PBE0 gives manganese(IV) oxide (P42nm) (uniaxial strain ε = -0.5% along [110]) a largest single-site spin moment (m_max) of 2.533 μB. In experiments on unstrained MnO2 (P42/mnm), the ordered moment is 2.34 μB (for Mn).
r2SCAN meta-GGA gives cubic perovskite calcium hafnium oxide (P = 6 GPa) a computed E_gap of 4.34 eV.
GGA-PBEsol predicts that Al3NAsSb (P3m1) (on the lattice of Ga3NAsSb) has a computed E_gap of 0.00 eV.
GGA-PBEsol predicts that an isolated sheet of GeSb2S4 has an average in-plane Young's modulus of the sheet of 93.37 N/m.
rVV10 gives Cu2CdSnO4 (P4mm) an electronic DOS in a window of about ±0.2 eV centered on the Fermi energy of 0.304 states/eV per atom and a spin polarization ratio near the Fermi energy of -9.02 %.
GGA-PBE predicts that CoNiSn4 (P4/nmm) has a mass per unit volume of 8.056 g/cc, an avg. NN distance rNN of 2.692 Å, an a-axis lattice constant of 4.425 Å, a c-axis length of 12.47 Å and an average Sn-site bond length (first coordination sphere) of 2.886 Å.
GGA-PBEsol predicts that Ca2TiPtO6 (C2/m) (+1% (010) biaxial strain) has an average volume per atom of 11.3 Å3/atom.
RPBE predicts that B2 ruthenium monoaluminide (Pm-3m) has an average volume per atom of 13.8 Å3/atom. Measurements on it find a volume of 13.39 Å³/atom (diffraction).
TPSS predicts that Sb (Pm-3m) has a computed E_gap of 0.00 eV. Experiment gives Sb (amorphous) a band gap of 0.1 eV.
DFT-LDA gives ordered Al0.125In0.125Ga0.75As (I-42m) (uniaxial strain ε = -0.5% along [100]) a conduction-band effective mass of 0.03 mₑ.
DFT-LDA predicts that ThCr2Si2-type SrCo2P2 (I4/mmm) has a net magnetization of 0.00 μB/atom.
GGA-PBEsol gives Al7P6As (Cm) (remark: doubtful) a conduction-band effective mass of 0.32 mₑ.
BLYP gives K2Zn3N2Te (P6/mmm) (P = 0.5 GPa) an average volume per atom of 26.3 Å3/atom.
PET-OMat-S (machine-learned potential) predicts that NiCu3 (R-3m) has an E_form of 0.00 eV atom⁻¹.
GGA-PBE gives Y3ScCu4 (Im-3m) an a-axis lattice constant of 6.861 Å, a mass per unit volume of 5.820 g/cc and an avg. NN distance rNN of 2.971 Å.
MACE-MPA-0 (machine-learned potential) predicts that CSn3O8 (R3m) has an average volume per atom of 23.1 Å3/atom.
WC gives IrAu (Pm-3m) an electronic DOS in a window of about ±0.2 eV centered on the Fermi energy of 1.596 states/eV per atom and a largest single-site spin moment (m_max) of 0.000 μB.
GGA-PBE gives LiNbS2 (P-6m2) an electronic DOS in a window of about ±0.4 eV centered on the Fermi energy of 0.329 states/eV per atom.
r2SCAN meta-GGA gives elemental selenium (C2/m) (P = 4.5 GPa) (remark: doubtful: the k-mesh, or the interpolation on it, may be too coarse) an electronic DOS in a window of about ±0.2 eV centered on the Fermi energy of 0.084 states/eV per atom.
r2SCAN+rVV10 gives β-Si3N4 (P63/m) (+1.2% biaxial strain in the (0001) plane) a computed E_gap of 5.03 eV. Measurements on unstrained Si3N4 (amorphous) find a band gap of 5.0 eV (approximate value).
EAM (force field) predicts that MoFeCu2 (Pmmm) (remark: doubtful: it relaxed to a cell whose proportions differ from the given one's by over 8%) has a highest Gamma-point phonon wavenumber of the calculated cell of 232.4 1/cm.
r2SCAN meta-GGA gives Mg3SeTe2 (Imm2) (+2.25% (010) biaxial strain) an average volume per atom of 31.8 Å3/atom.
GGA-PBEsol gives Cr4AlN3 (P63/mmc) (on the lattice of Ti4AlN3) an avg. NN distance rNN of 2.140 Å and an average Cr-site bond length (first coordination sphere) of 2.077 Å.
PET-OMAD-S (machine-learned potential) predicts that YScAl2N4 (Pmm2) (-1.5% (100) biaxial strain) has an average volume per atom of 10.4 Å3/atom.